Computed values

calcium hafnium lead oxide Ca3Hf2PbO9 (space group P-3m1, #164) by PBEsol0 → theoretical minimum direct band gap 5.521 eV
scandium molybdenum nitride Sc2MoN4 (space group Fddd, #70) by HISS → theoretical band gap Eg 2.06 eV
rucklidgeite (PbBi2Te4) (space group R-3m) by rVV10 → lowest ω_opt(Γ) (< 0 if imaginary) 28.71 cm^-1
V4Rh (space group I4/m) by DFT-PBEsol → C33 355.4 GPa, C44 77.70 GPa, isotropic Poisson ratio (VRH) 0.323, isotropic aggregate VP 6.639 km/s, aggregate shear-wave velocity VS 3.393 km/s, θD from the mean sound velocity 482.4 K
rubidium rhodium fluoride RbRhF6 (space group R-3m, #166) by DFT-PBEsol → bulk modulus B 15 GPa
Ba2CuNiGe6 (space group Amm2), at 2 GPa by r2SCAN+SOC → average DOS within approximately ±0.2 eV of the Fermi level 0.319 states/eV per atom
GdHBr2 (space group P6_3/mmc, #194) by rVV10 → mass per unit volume 5.757 g/cm^3, avg. NN distance rNN 2.615 Å, unit cell dimension a 3.902 Å, c lattice constant 13.91 Å, mean distance between the gadolinium site and the 3 closest atoms 2.253 Å
strontium manganese germanide SrMnGe (space group P4/nmm, #129), +2% uniaxial strain along [001] by AM05 → average DOS within approximately ±0.2 eV of the Fermi level 0.644 states/eV per atom, degree of spin polarisation around EF -33.90 %, maximum local spin moment 2.254 Bohr magnetons [experimental value: unstrained SrMnGe (P4/nmm): ordered moment 3.29 μB (for Mn, at a low temperature, by neutron diffraction)]